Calculated properties

With HSE06, we obtain for ordered GeSe₀.₅Te₀.₅ (Cm) (+3% (001) biaxial strain, out-of-plane dimension fixed) a calculated lowest direct bandgap of 1.127 eV, an E_strained − E_unstrained of 10.14 meV per atom and a mean in-plane stress (negative in compression) of 2.081 GPa.

With WC, we obtain for PdSnS (Pca2₁) (remark: doubtful: it includes the strain energy of another functional's geometry) a heat of formation of -0.56 eV atom⁻¹.

Calculations on CuSnSb₂ (I4̄2d) with PET-OMAD-S (machine-learned potential) yield a heat of formation of 0.13 eV atom⁻¹.

Calculations on CdCoOS (P4/nmm) with CHGNet 0.3.0 (machine-learned potential) yield an elastic modulus C44 of 8.29 GPa, a Poisson's ratio (Hill) of 0.355, an aggregate compressional wave velocity VP of 3.426 km s⁻¹, a speed of sound (shear waves, polycrystal) of 1.625 km s⁻¹ and a ΘD (elastic) of 210.4 K.

Calculations on ZnBi (Pmma) with rev-vdW-DF2 yield an average DOS within approximately ±0.2 eV of the Fermi level of 0.469 states/eV per atom.

With PET-OMat-S (machine-learned potential), we obtain for In₂Bi (Fm3̄m) (remark: without LO-TO splitting) a maximum zone-center phonon frequency (no LO-TO splitting) of 93 cm⁻¹.

Calculations on Ir4Ni2Pd3 (Immm) with MS0 yield an average DOS within approximately ±0.2 eV of the Fermi level of 1.483 states/eV per atom.

Calculations on Cs2Mg2KTlTe4 (Cm) (+1.5% shear strain between [100] and [010]) with MACE-MPA-0 (machine-learned potential) yield an E_strained − E_unstrained of 0.328 meV per atom and a shear stress σs of 0.161 GPa.

Calculations on Mg₃BN₃ (P4/mmm) ((001) in-plane biaxial strain of +2%) with PBEsol yield a V/N of 11.0 Å³/atom. In experiments on unstrained Mg3BN3 (P63/mmc), the volume is 12.46 Å³/atom (diffraction).

Calculations on AgFeRh₄Al₂ (P4/mmm) with PBEsol+DMFT yield a largest lasting magnetic moment of any d shell in the paramagnetic regime of 2.984 μB and a max. d-shell μ_inst of 3.124 μB.

With PBEsol, we obtain for ordered YTe₀.₅S₀.₅ (R3m) a B0 of 83 GPa.

With rSCAN, we obtain for Pd₃Zn₂In (P4/mmm) (-3.6% strain applied along the [100] axis) an average DOS within approximately ±0.2 eV of the Fermi level of 0.287 states/eV per atom.

Calculations on Ca₅MnSe₆ (C2/m) with MACE-MPA-0 (machine-learned potential) yield a B0 of 51 GPa.

With HSE06, we obtain for scheelite LuVO₄ (+3% strain applied along the [110] axis) a calculated lowest direct bandgap of 3.997 eV and a median energy of optical transitions of 8.280 eV. When unstrained LuVO4 (I41/amd) is measured, the band gap is 3.8 eV (single crystal).

With vdW-DF-cx, we obtain for ZrNbPd₁₂Sb₂ (I4/mmm) an average DOS within approximately ±0.4 eV of the Fermi level of 0.511 states/eV per atom.

With HSE06, we obtain for Ba₃N₂ (P3̄m1) a V/N of 30.9 Å³/atom.

Calculations on LaZnGe (P6₃/mmc) with PBEsol yield a V/N of 22.3 Å³/atom.

Calculations on Fr2TeCl6 (Fm-3m) (+2.4% biaxial strain in the (110) plane, other dimensions held) with PBEsol (remark: doubtful) yield a me* of 0.71 m_0.

With HSE06, we obtain for CdZn3SnO6 (R3m) (+6.75% shear strain between [1-100] and [0001]) a calculated E_gap of 1.29 eV.

With HSEsol, we obtain for SrCuGa (P63/mmc) a V/N of 23.6 Å³/atom.

With PET-MAD-S 1.6 (machine-learned potential), we obtain for Hf₃Pd₂In₃ (P6̄2m) a heat of formation of -0.53 eV atom⁻¹.

With r2SCAN, we obtain for Mn3GaVSe8 (R3m) (+1% biaxial strain in the (0001) plane, other dimensions held) (remark: doubtful) an average DOS within approximately ±0.4 eV of the Fermi level of 0.314 states/eV per atom, a DOS spin polarization near EF of 31.03 % and a maximum site-projected spin moment of 3.046 μB.

Calculations on 4H-SiC with r2SCAN yield a V/N of 10.3 Å³/atom. Measurements on SiC (R3m) find a volume of 10.35 Å³/atom (diffraction).

Calculations on TaIr₂Al₅ (I4/mmm) (in the TaCo₂Al₅ lattice) with HSE06 yield an elastic modulus C33 of 380.3 GPa, an elastic modulus C44 of 157.2 GPa, a Poisson's ratio (Hill) of 0.255, an aggregate compressional wave velocity VP of 6.548 km s⁻¹, a speed of sound (shear waves, polycrystal) of 3.753 km s⁻¹ and a ΘD (elastic) of 522.3 K.

With PBEsol, we obtain for RuCo₄Ag₃ (Pmmm) an average DOS within approximately ±0.2 eV of the Fermi level of 1.268 states/eV per atom, a DOS spin polarization near EF of -54.19 % and a maximum site-projected spin moment of 1.719 μB.

With PET-OMat-S (machine-learned potential), we obtain for Hf₂MnIr₂NiAl₂ (P4̄m2) a B0 of 183 GPa.

With r²SCAN-L, we obtain for cubic KTaO₃ a me* of 0.43 m_0. In the lab, KTaO3 (Pm-3m) shows an electron mass of 0.8 m_e (perovskite, density-of-states, Seebeck coefficient).

Calculations on CsCN (Pmmn) with HSE06 yield a heat of formation of -0.30 eV atom⁻¹. Experiment gives CsCN (Pm-3m) a formation enthalpy of -0.39 eV/atom (298 K).

Calculations on HgGa₂SSe₃ (P1) with HSE06 yield a heat of formation of -0.62 eV atom⁻¹.

Calculations on SrPtCuGa2 (P4/nmm) (+1.5% biaxial strain in the (001) plane, other dimensions held) with r²SCAN+D3(BJ)-ATM (remark: doubtful) yield an average DOS within approximately ±0.2 eV of the Fermi level of 0.461 states/eV per atom.

With r2SCAN, we obtain for Nb₆Mo (C2/m) a V/N of 17.6 Å³/atom.

Calculations on Cu₂ZnZrSe₃Te (Cm) with SevenNet-l3i5 (machine-learned potential) (remark: without LO-TO splitting) yield a maximum zone-center phonon frequency (no LO-TO splitting) of 235 cm⁻¹.